1. ordered MgTe0.2Se0.8 [Immm]: LMBJ calculated minimum direct band gap 1.715 eV
2. ordered Hf0.5Zr0.25Ti0.25SSe [C2/m]: optB88-vdW calculated minimum direct band gap 0.181 eV
3. ordered In0.75Al0.25P0.75As0.25 [Amm2], under biaxial strain of -2.4% in the (010) plane: hybrid DFT (HSE06) calculated minimum direct band gap 1.632 eV
4. rock-salt PbSe [Fm-3m], +1.2% biaxial strain in the (110) plane: HSE12 calculated minimum direct band gap 0.976 eV, energy relative to the unstrained structure 2.506 meV/atom, average in-plane stress (tensile positive) 1.126 GPa [measured: unstrained PbSe (rocksalt, Fm-3m): smallest direct gap 0.29 eV (300 K, direct)]
5. CuNbO3 [C2/m], under biaxial strain of -1% in the (001) plane: r2SCANh calculated minimum direct band gap 2.090 eV, energy relative to the unstrained structure 0.987 meV/atom, average in-plane stress (tensile positive) -1.180 GPa [measured: unstrained CuNbO3 (C2/m): smallest direct gap 2.09 eV (powder, diffuse reflectance)]
6. wurtzite MgTe: revPBE0 calculated minimum direct band gap 4.061 eV [measured: band gap 3.49 eV (β, wurtzite, direct)]
7. CsMg2Cd2Bi3 [P4mm]: DFT (r2SCAN) calculated minimum direct band gap 0.225 eV
8. Hf2ZrS2Se4 [C2/m], under biaxial strain of -2% in the (001) plane: DD-RSH-CAM calculated minimum direct band gap 1.370 eV
9. BaSrS2O8 [R-3]: PBEsol+D3 calculated minimum direct band gap 5.879 eV
10. Mg7ZnO8 [Cmmm]: hybrid DFT (HSE06) calculated minimum direct band gap 5.965 eV
11. Au3TaSe2Te2 [Cmm2]: evGW0@r2SCAN calculated minimum direct band gap 1.859 eV
12. In4GeSb2Te [I-42m]: hybrid DFT (HSE06) calculated minimum direct band gap 0.316 eV
13. SrPbSb2O4Cl2 [Amm2]: hybrid DFT (HSE06) calculated minimum direct band gap 3.839 eV
14. ordered Si0.5Ge0.125Sn0.375 [P2]: HSE12s (remark: doubtful) calculated minimum direct band gap 0.242 eV
15. RbMg4P2Bi [R-3m]: DFT (PBEsol) calculated minimum direct band gap 0.866 eV
16. CuAlS2 [P63/mmc], +2.4% [11-20] uniaxial strain: r2SCANh calculated minimum direct band gap 2.630 eV [measured: unstrained CuAlS2 (chalcopyrite, I-42d): band gap 3.49 eV]